Simulation summary

- Mg3WO6 (space group R-3), at 300 K: r²SCAN a-axis lattice thermal conductivity 3.8 W/(m K), b-direction phonon thermal conductivity kph 3.8 W/(m K), LTC along the c-axis 3.4 W/(m K)
- tetragonal CuZnMnSnSe4 (space group I-4), 300 K: r²SCAN+rVV10 a-axis lattice thermal conductivity 1.4 W/(m K), b-direction phonon thermal conductivity kph 1.4 W/(m K), LTC along the c-axis 0.85 W/(m K)
- Be2SiO4 (space group R-3), at 300 K: r²SCAN a-axis lattice thermal conductivity 50 W/(m K), b-direction phonon thermal conductivity kph 50 W/(m K), LTC along the c-axis 81 W/(m K)
- monoclinic Ga2Te2Se (space group Cc), 300 K: r²SCAN+rVV10 a-axis lattice thermal conductivity 2.0 W/(m K), b-direction phonon thermal conductivity kph 1.7 W/(m K), LTC along the c-axis 2.9 W/(m K)
- rhombohedral Sr3Cr(BO3)3 (space group R-3), 600 K: r²SCAN+U a-axis lattice thermal conductivity 1.6 W/(m K), b-direction phonon thermal conductivity kph 1.6 W/(m K), LTC along the c-axis 2.3 W/(m K)
- monoclinic RuSbS (space group P21/c), 600 K: r²SCAN lattice thermal conductivity κL 10 W/(m K), lattice thermal conductivity without isotope scattering 10 W/(m K), κ_lat (grain size 100 nm) 5.7 W/(m K), phonon thermal diffusivity Dph 4.6 mm²/s, isochoric heat capacity per unit volume 2.18 MJ/(m³ K), heat-capacity-weighted relative anharmonic linewidth (% of phonon frequency) 0.83
- monoclinic TaNbO5 (space group Cc), 600 K: r²SCAN lattice thermal conductivity κL 1.9 W/(m K), lattice thermal conductivity without isotope scattering 1.9 W/(m K), κ_lat (grain size 100 nm) 1.8 W/(m K), phonon thermal diffusivity Dph 0.65 mm²/s, isochoric heat capacity per unit volume 2.91 MJ/(m³ K), heat-capacity-weighted relative anharmonic linewidth (% of phonon frequency) 7.9
- double perovskite Ba2ScTaO6 (space group Fm-3m), 600 K: r²SCAN lattice thermal conductivity κL 3.7 W/(m K), lattice thermal conductivity without isotope scattering 3.7 W/(m K), κ_lat (grain size 100 nm) 3.1 W/(m K), phonon thermal diffusivity Dph 1.3 mm²/s, isochoric heat capacity per unit volume 2.80 MJ/(m³ K), heat-capacity-weighted relative anharmonic linewidth (% of phonon frequency) 4.2
- orthorhombic SnO2 (space group Pbcn), 300 K: r²SCAN a-axis lattice thermal conductivity 19 W/(m K), b-direction phonon thermal conductivity kph 23 W/(m K), LTC along the c-axis 17 W/(m K) [experiment: SnO2 (P42/mnm): thermal conductivity = 98 W/(m K) (along c, 300 K); SnO2 (rutile, P42/mnm): thermal conductivity = 55 W/(m K) (in the basal plane)]
- orthorhombic ordered MgGe0.5Si0.5N2 (space group Pmn21), 600 K: r²SCAN lattice thermal conductivity κL 27 W/(m K), lattice thermal conductivity without isotope scattering 28 W/(m K), κ_lat (grain size 100 nm) 14 W/(m K), phonon thermal diffusivity Dph 8.2 mm²/s, isochoric heat capacity per unit volume 3.28 MJ/(m³ K), heat-capacity-weighted relative anharmonic linewidth (% of phonon frequency) 0.96
- orthorhombic BaCaMgAs2 (space group Cmc21), 300 K: r²SCAN+rVV10 lattice thermal conductivity κL 2.3 W/(m K), lattice thermal conductivity without isotope scattering 2.3 W/(m K), κ_lat (grain size 100 nm) 1.6 W/(m K), phonon thermal diffusivity Dph 1.6 mm²/s, isochoric heat capacity per unit volume 1.41 MJ/(m³ K), heat-capacity-weighted relative anharmonic linewidth (% of phonon frequency) 1.5
- La2FeCrO6 (space group P21/c), at 300 K: r²SCAN+U a-axis lattice thermal conductivity 5.2 W/(m K), b-direction phonon thermal conductivity kph 4.4 W/(m K), LTC along the c-axis 4.7 W/(m K)
- O3-NaRhO2, 600 K: r²SCAN lattice thermal conductivity κL 16 W/(m K), lattice thermal conductivity without isotope scattering 16 W/(m K), κ_lat (grain size 100 nm) 12 W/(m K), phonon thermal diffusivity Dph 4.5 mm²/s, isochoric heat capacity per unit volume 3.60 MJ/(m³ K), heat-capacity-weighted relative anharmonic linewidth (% of phonon frequency) 2.5
- MgSn(AsO4)2 (space group C2/m), at 300 K: r²SCAN a-axis lattice thermal conductivity 8.3 W/(m K), b-direction phonon thermal conductivity kph 12 W/(m K), LTC along the c-axis 6.6 W/(m K)
- monoclinic K2Li2USe4 (space group C2/m), 300 K: r²SCAN+rVV10 a-axis lattice thermal conductivity 1.9 W/(m K), b-direction phonon thermal conductivity kph 3.3 W/(m K), LTC along the c-axis 1.1 W/(m K)
- trigonal YTiSbO6 (space group P-31c), 300 K: r²SCAN a-axis lattice thermal conductivity 8.6 W/(m K), b-direction phonon thermal conductivity kph 8.6 W/(m K), LTC along the c-axis 7.0 W/(m K)